DFT results

crystal, symmetry, system, method, remark, highest zone-center phonon frequency [cm-1], lab value
Hf2ZnMgO6, R3, -, MACE-MPA-0 (machine-learned potential), without LO-TO splitting, 625, -
CuAu-ordered copper indium diselenide, -, +2% uniaxial strain along [001], DFT (PBE), without LO-TO splitting, 197, unstrained CuInSe2 (I-42d): highest zone-centre phonon 212 cm⁻¹ (unpolarised far-infrared reflectivity)
TiSi2O6, C2, -0.75% biaxial strain in the (001) plane, PET-MAD-S 1.6 (machine-learned potential), without LO-TO splitting, 1058, -
cubic cesium hexafluoroaluminate, -, "+2% uniaxial strain along [111], other dimensions held", DFT (PBEsol), without LO-TO splitting, 539, -
ZrPdSn, F-43m, "+1.5% biaxial strain in the (111) plane, other dimensions held", DFT (PBE), without LO-TO splitting, 181, -
PbSi4C5, R3m, "-3.6% biaxial strain in the (0001) plane, other dimensions held", DFT (PBE), without LO-TO splitting, 960, -
NbGaRb4F12, P-3m1, -, DFT (PBEsol), without LO-TO splitting, 656, -
sinoite (disilicon dinitride oxide), -, +1% uniaxial strain along [100], DFT (PBE), without LO-TO splitting, 1026, -
hexagonal lithium peroxide, -, -0.8% uniaxial strain along [11-20], DFT (PBE), without LO-TO splitting, 799, "unstrained LiO (P63/mmc): highest zone-centre phonon 790 cm⁻¹ (powder, Raman)"
cristobalite-type boron phosphate, -, -, DFT (PBEsol), without LO-TO splitting, 1099, -
Al2Ti, Cmmm, "+2% uniaxial strain along [010], other dimensions held", DFT (PBE), without LO-TO splitting, 340, -
Sr2ScAsO6, P4/mmm, -, PET-OMAD-S (machine-learned potential), without LO-TO splitting, 753, -